compound, symmetry, case, method, remark, result, experiment
Fe5Si2B, I4/mcm, -, r²SCAN+SOC, -, magnetocrystalline anisotropy K 2.02 MJ/m³; magnetocrystalline anisotropy energy 0.21 meV per magnetic atom, -
ZnS0.375Se0.3125Te0.3125/Al0.125Ga0.875P0.6875Sb0.3125 on GaAs(110), -, -, HSE06+SOC, this method failed a lab check: barrier for electrons, CBM of Al0.125Ga0.875P0.6875Sb0.3125 relative to ZnS0.375Se0.3125Te0.3125 0.243 eV, -
CuAlBr4, P-42c, -, GW (G0W0 from r²SCAN), -, calculated lowest direct bandgap 4.84 eV; calculated band gap with SOC 4.74 eV; calculated minimum direct band gap with spin-orbit coupling 4.82 eV, "optical gap 4.39 eV (powder, diffuse reflectance onset)"
monoclinic PuThNa2N4, P2/m, -, r²SCAN shifted to the HSE06 gap, -, α at 589 nm (direct transitions only) 20 per μm, -
tetragonal AuKSe2, P4/mbm, positive charge carriers (holes), HSE06+SOC, -, Seebeck coefficient at 600 K and a carrier concentration of 1e+18 cm⁻³ 691 μV K⁻¹; Seebeck coefficient at 600 K and a carrier concentration of 1e+19 cm⁻³ 493 μV K⁻¹; Seebeck coefficient at 600 K and a carrier concentration of 1e+20 cm⁻³ 299 μV K⁻¹; Seebeck coefficient at 600 K and a carrier concentration of 1e+21 cm⁻³ 144 μV K⁻¹, -
hexagonal Al3Ir2NiSc3, P-62m, 193Ir Mössbauer resonance, DFT-r2SCAN, -, Mössbauer quadrupole splitting of iridium 4.00 mm/s; V_zz(Ir) 25.9 ×10²¹ V/m²; Ir-site field-gradient asymmetry parameter 0.00, -
orthorhombic Al2Ir2Ca3, Pbcm, -, DFT-r2SCAN, -, V_zz(Ir) -28.1 ×10²¹ V/m²; Ir-site field-gradient asymmetry parameter 0.67; size of the Ir NMR quadrupolar coupling C_Q 555 MHz; highest-frequency Ir NQR line 297 MHz, -
CaIrSn2, Cmcm, -, DFT-r2SCAN, -, V_zz(Ir) -7.70 ×10²¹ V/m²; Ir-site field-gradient asymmetry parameter 0.77, -